r2SCAN predicts that trigonal CdZnSeTe [P3m1, #156] (-4.5% biaxial strain in (0001), no Poisson relaxation) has a lowest optical phonon at the zone centre (negative if imaginary) of 13.08 cm⁻¹.

r2SCAN predicts that zinc-blende AlP [F-43m, #216] (strained +3% in shear between [110] and [001]) has a lowest optical phonon at the zone centre (negative if imaginary) of 434.7 cm⁻¹, a mean electronic relative permittivity of 7.337 and a long-wavelength refractive index (mean over directions) of 2.709. As measured, unstrained AlP (sphalerite, F-43m) has an electronic permittivity of 7.5 (derived from refractive index measurements). As measured, unstrained AlP (zincblende, F-43m) has a refractive index of 3 (at 500 nm).

PBEsol predicts that tetragonal NbGe2 [I4/mmm, #139] has a lowest optical phonon at the zone centre (negative if imaginary) of 163.4 cm⁻¹, a resistivity from phonons at 300 K (in the basal plane) of 10.37 μΩ cm, a resistivity from phonons at 300 K (along c) of 14.49 μΩ cm, an electron-phonon coupling constant λ of 0.264 and an electrons' mean free path at 300 K of 12.62 nm. As measured, NbGe2 (P6222) has a resistivity of 54 μΩ cm (in the basal plane, 300 K, PPMS resistivity), a resistivity of 29 μΩ cm (along c, 300 K, PPMS resistivity) and an electron–phonon coupling constant of 0.51 (by McMillan's formula from the critical temperature, from the heat capacity, on a single crystal).

LDA gives GaAlO3 [P21/m] a lowest optical phonon at the zone centre (negative if imaginary) of 113.7 cm⁻¹.

PBEsol predicts that rhombohedral BeZn4S2Se3 [R3m, #160] has a lowest optical phonon at the zone centre (negative if imaginary) of 40.66 cm⁻¹.

PBEsol predicts that rhombohedral perovskite LaAlO3 (strained +2.25% in shear between [1-100] and [11-20]) has a lowest optical phonon at the zone centre (negative if imaginary) of 51.75 cm⁻¹, a mean electronic relative permittivity of 4.778 and a long-wavelength refractive index (mean over directions) of 2.186. Experimentally, unstrained LaAlO3 (R-3c) has a refractive index of 2 (at 1240 nm, spectroscopic ellipsometry). Experimentally, unstrained LaAlO3 (perovskite, R-3c) has an electronic permittivity of 4.51 (single crystal, FTIR reflectivity with factorized TO-LO fit).

PET-MAD-S 1.6+D3(BJ) (machine-learned potential) gives tetragonal Ag2CdGeS4 [I-42m, #121] (with the lattice vectors of Ag2CdSnS4) a lowest optical phonon at the zone centre (negative if imaginary) of 41.42 cm⁻¹.

optB86b-vdW predicts that orthorhombic Cl [Cmce, #64] (under 4 GPa) has a lowest optical phonon at the zone centre (negative if imaginary) of 68.06 cm⁻¹.

HSE06 gives monoclinic RbKZnSn [P21/m, #11] (+3.6% biaxial strain in (001), no Poisson relaxation) a lowest optical phonon at the zone centre (negative if imaginary) of 37.02 cm⁻¹.

r2SCAN gives rhombohedral Mg2SSe [R-3m, #166] (under biaxial strain of -1% in the (0001) plane) a lowest optical phonon at the zone centre (negative if imaginary) of 142.1 cm⁻¹, a mean lattice thermal conductivity at 300 K of 6.324 W/(m K), a lattice thermal conductivity across the c axis at 300 K of 6.319 W/(m K), a lattice thermal conductivity along the c axis at 300 K of 6.335 W/(m K) and a mean lattice thermal conductivity at 300 K with a single isotope of each element of 6.541 W/(m K).

r2SCAN predicts that B-V2O5 [C2/c] (+3% shear strain between [001] and [010]) has a lowest optical phonon at the zone centre (negative if imaginary) of 110.8 cm⁻¹, a mean electronic relative permittivity of 7.882 and a long-wavelength refractive index (mean over directions) of 2.808. As measured, unstrained V2O5 (Pmmn) has an electronic permittivity of 4 and a refractive index of 2.42.

r2SCAN predicts that orthorhombic Si2Se3S [Fmm2, #42] (remark: doubtful: it relaxed to a cell whose proportions differ from the given one's by over 8%) has a lowest optical phonon at the zone centre (negative if imaginary) of -245.0 cm⁻¹.

PET-OMAD-S (machine-learned potential) gives triclinic W8NbMo [P-1, #2] (-4.5% biaxial strain in (001), no Poisson relaxation) a lowest optical phonon at the zone centre (negative if imaginary) of 148.4 cm⁻¹.

PET-OMat-S (machine-learned potential) gives VAu2 [I4/mmm] (remark: not the ground state) a lowest optical phonon at the zone centre (negative if imaginary) of 114.6 cm⁻¹.

PBEsol predicts that orthorhombic SnWO5 [Amm2, #38] has a lowest optical phonon at the zone centre (negative if imaginary) of -168.9 cm⁻¹.

PBEsol gives B20 NiSi [P213, #198] (ε = +2.4% along [001], all other strain components zero) a lowest optical phonon at the zone centre (negative if imaginary) of 98.32 cm⁻¹.

HSE06 gives orthorhombic Na2VI3F [Immm, #71] a lowest optical phonon at the zone centre (negative if imaginary) of -43.13 cm⁻¹.

PET-OMAD-S (machine-learned potential) gives Na2Ba [P63/mmc] a lowest optical phonon at the zone centre (negative if imaginary) of 21.75 cm⁻¹.

r2SCAN+D3(BJ) predicts that monoclinic CoV2S6 [C2/m, #12] has a lowest optical phonon at the zone centre (negative if imaginary) of -121.8 cm⁻¹.

r2SCAN+D3(BJ) predicts that trigonal Sn4TiS4Se6 [P3m1, #156] has a lowest optical phonon at the zone centre (negative if imaginary) of 13.02 cm⁻¹.

r2SCAN gives rhombohedral Zn2HfSnO6 [R3, #146] a lowest optical phonon at the zone centre (negative if imaginary) of 115.7 cm⁻¹.

PBEsol predicts that rhombohedral KAsF6 [R-3, #148] has a lowest optical phonon at the zone centre (negative if imaginary) of 50.64 cm⁻¹.

r2SCAN gives trigonal In3Ga3P5As [P3m1, #156] a lowest optical phonon at the zone centre (negative if imaginary) of 35.46 cm⁻¹, a mean lattice thermal conductivity at 300 K of 19.57 W/(m K), a lattice thermal conductivity across the c axis at 300 K of 22.84 W/(m K) and a mean lattice thermal conductivity at 300 K with a single isotope of each element of 19.80 W/(m K).

r2SCAN gives rhombohedral InAl2B2As5 [R3m, #160] (strained +2.25% in shear between [11-20] and [0001]) a lowest optical phonon at the zone centre (negative if imaginary) of 39.72 cm⁻¹.

PBEsol gives tetragonal Fr2ZnF5 [P4/mmm, #123] a lowest optical phonon at the zone centre (negative if imaginary) of 41.00 cm⁻¹.

r2SCAN gives cubic Sc2AgIn [Fm-3m, #225] a lowest optical phonon at the zone centre (negative if imaginary) of 70.41 cm⁻¹.

MACE-MPA-0 (machine-learned potential) gives VRh3 [Pm-3m] (+1.5% uniaxial strain along [111], other dimensions held) a lowest optical phonon at the zone centre (negative if imaginary) of 98.25 cm⁻¹.

r2SCAN gives triclinic MgCdSeS [P1, #1] a lowest optical phonon at the zone centre (negative if imaginary) of 40.48 cm⁻¹.

r2SCAN predicts that anatase HfO2 (under 6 GPa) has a lowest optical phonon at the zone centre (negative if imaginary) of 122.8 cm⁻¹, a mean lattice thermal conductivity at 300 K of 15.21 W/(m K), a lattice thermal conductivity across the c axis at 300 K of 19.24 W/(m K), a lattice thermal conductivity along the c axis at 300 K of 7.167 W/(m K) and a mean lattice thermal conductivity at 300 K with a single isotope of each element of 15.27 W/(m K). In experiments on HfO2 (monoclinic, P21/c) at ambient pressure, the thermal conductivity is 1.14 W/(m K). In experiments on HfO2 (phase not stated) at ambient pressure, the thermal conductivity is 1.14 W/(m K) (298 to 698 K).

PET-OMat-S (machine-learned potential) gives tetragonal MoRuSi [I4mm, #107] a lowest optical phonon at the zone centre (negative if imaginary) of 169.7 cm⁻¹.

PET-OMAD-S (machine-learned potential) gives orthorhombic In4GaSb5 [Imm2, #44] (under biaxial strain of +1.2% in the (001) plane) a lowest optical phonon at the zone centre (negative if imaginary) of 35.74 cm⁻¹.

MACE-MPA-0 (machine-learned potential) gives MgHg3S2Te2 [R3m] a lowest optical phonon at the zone centre (negative if imaginary) of 20.73 cm⁻¹.